DFT results

Hg2CdTe3 [I4/mmm, #139] / MS-PBEl (remark: doubtful: it includes the strain energy of another functional's geometry) / formation energy -0.12 eV atom⁻¹
WMoPAs3 [Cm, #8] / PBEsol / formation energy -0.30 eV atom⁻¹
IrPtNi2Al4 [R-3m, #166] / PBEsol / formation energy -0.80 eV atom⁻¹
CsRbCd2SbAs [Amm2, #38] / PBEsol / formation energy -0.40 eV atom⁻¹
Ta5W3N6 [C2/m] / BEEF-vdW / formation energy -0.53 eV atom⁻¹
BaAlCuS3 [Cmcm, #63] / vdW-DF2 (remark: doubtful: it includes the strain energy of another functional's geometry) / formation energy -1.26 eV atom⁻¹
Sc4SiTe3 [Pm-3m, #221] / MACE-MPA-0 (machine-learned potential) / formation energy -1.00 eV atom⁻¹
La2Pt2In [P4/mbm, #127] / SevenNet-0 (machine-learned potential) / formation energy -1.09 eV atom⁻¹
Rb3OsSe4 [I4/mmm, #139] / PBEsol / formation energy -0.42 eV atom⁻¹
SnGe5Se5Te [P3m1, #156] / PET-MAD-S 1.6 (machine-learned potential) / formation energy -0.17 eV atom⁻¹
Li4CoN2 [Immm, #71] / optB86b-vdW (remark: doubtful: it includes the strain energy of another functional's geometry) / formation energy -0.34 eV atom⁻¹
BiSbSe3 [P21/m, #11] / HSE06 (remark: doubtful: it includes the strain energy of another functional's geometry) / formation energy -0.29 eV atom⁻¹
Ni2CuAl [P2/m, #10] / PBEsol / formation energy -0.26 eV atom⁻¹ [experiment: Ni2CuAl (alloy, Pm-3m): formation enthalpy -155.6 kJ/mol (high-temperature direct reaction calorimetry)]
ordered TiS1.5Te0.5 [P3m1, #156] / r²SCAN+D3(BJ) / formation energy -1.40 eV atom⁻¹
Ga5In3N7As [P3m1, #156] / r²SCAN+rVV10 / formation energy -0.30 eV atom⁻¹
ScInSe2 [R3m, #160] / PBEsol / formation energy -1.17 eV atom⁻¹